Simulation summary

[GFN1-xTB (tight binding)] GeSi15 (Amm2, no. 38): theoretical minimum vertical band gap = 0.536 eV
[PBE+D3(BJ)] BiF10P (P-1, no. 2) (remark: without LO-TO splitting): highest Γ-point phonon frequency = 897 cm⁻¹
[DFT-HSE06] barium manganese antimonide (BaMnSb2) (I4/mmm, no. 139), biaxial ε∥ = -0.5%, (001) plane: net magnetic moment μ = 0.00 Bohr magnetons per atom
[DFT-PBE] CuAu-I-type MnPt, shear strain of +4.5% between the [100] and [001] directions: N(E) within ~0.4 eV of EF = 0.548 states/eV per atom, largest local magnetic moment (spin contribution) = 3.518 μ_B, strain energy per atom = 10.80 meV per atom, shear component of the stress tensor = 5.230 GPa [observed: unstrained MnPt (P4/mmm): ordered moment = 4.3 μB (for Mn, atomically ordered)]
[LAK] O6Pb3Se (Cmcm, no. 63) (remark: doubtful): hole conductivity effective mass (directional harmonic mean) = 3.618 m_0
[DFT-PBEsol] beta-CrO4P (Cmcm, no. 63), biaxial ε∥ = -1.5%, (001) plane (remark: not the ground state): electron effective mass m* = 1.25 m_0
[DFT-r2SCAN] niobium vanadium sulfide (Nb4VS8) (P6_3/mmc, no. 194): theoretical energy band gap = 0.00 eV
[DFT-HSE06] As2B5P3 (R3m, no. 160), [0001] axis strained uniaxially by -1.5%: theoretical minimum vertical band gap = 3.511 eV
[MACE-MPA-0 (machine-learned potential)] intermetallic Mn2FePtNi4 (Pmm2, no. 25), biaxial ε∥ = +1.5%, (010) plane: strain energy per atom = 4.227 meV per atom, mean in-plane stress (negative in compression) = 3.529 GPa
[DFT-PBEsol] scandium indium nitride (ScInN2) (C2/m, no. 12), biaxial ε∥ = +1%, (001) plane: cell volume per atom = 12.1 Å^3/atom
[DFT-PBEsol] zirconium sulfide (ZrS2), 2D form, both in-plane lattice constants changed by +1%: mean distance to the closest neighbouring atom = 2.557 angstrom, vertical distance between the top and bottom atoms = 2.865 angstrom, shortest S nearest-neighbour distance = 2.557 angstrom, distance from S to its farthest first-shell neighbor = 2.557 angstrom
[DFT-PBE] Al4SbAs3 (P-43m), -3% uniaxial strain along [001]: theoretical energy band gap = 0.62 eV
[r2SCAN+D3(BJ)] molybdenum zirconium sulfide (Mo3ZrS8) (P-6m2, no. 187): D_calc = 4.659 g/cm3, mean distance to the closest neighbouring atom = 2.443 angstrom, cell length a = 3.263 angstrom, c-axis lattice parameter = 24.57 angstrom, average distance from the Zr site to its 6 nearest neighbors = 2.503 angstrom
[DFT-PBEsol] β-NaS, biaxial ε∥ = +3%, (0001) plane: cell volume per atom = 22.8 Å^3/atom [observed: unstrained NaS (R-3m): volume = 26.23 Å³/atom (diffraction)]
[MACE-MPA-0 (machine-learned potential)] CoSb3 skutterudite, [111] axis strained uniaxially by +1%: cell volume per atom = 23.9 Å^3/atom [observed: unstrained CoSb3 (Im-3): volume = 23.69 Å³/atom (diffraction)]
[PBE+D3(BJ)] Cs4BiNbCl12 (R-3m): ΔEf = -1.74 eV atom⁻¹
[PET-MAD-S 1.6 (machine-learned potential)] Cu2GePbSe4 (I-4, no. 82): lowest zone-centre optic mode frequency (negative when imaginary) = 24.08 cm⁻¹
[DFT-r2SCAN] In2GaAs3 (I-4m2): theoretical energy band gap = 0.41 eV
[DFT-r2SCAN] Ga2SSe, 2D form: CBM depth below vacuum = 3.78 eV
[DFT-PBEsol] AsGe2N4Tl (I-4, no. 82): D_calc = 7.238 g/cm3, mean distance to the closest neighbouring atom = 1.998 angstrom, cell length a = 5.154 angstrom, c-axis lattice parameter = 8.302 angstrom, average distance from the As site to its 4 nearest neighbors = 2.293 angstrom
[DFT-PBE] W2Mo2S7Se, sheet (remark: doubtful): hole conductivity effective mass (directional harmonic mean) = 0.502 m_0
[DFT-PBE] barium aluminum titanium oxide (BaAl2TiO6) (R32, no. 155): cell volume per atom = 11.2 Å^3/atom
[DFT-r2SCAN] CO8SiSn2 (P3m1, no. 156): theoretical energy band gap = 1.89 eV
[PET-OMAD-S (machine-learned potential)] MgGa2P2 (P63/mmc): Voigt–Reuss–Hill shear modulus = 40.73 GPa, E_Hill = 102.3 GPa, elastic tensor component C11 = 133.1 GPa, elastic tensor component C12 = 42.15 GPa, elastic tensor component C13 = 36.65 GPa, elastic tensor component C33 = 130.9 GPa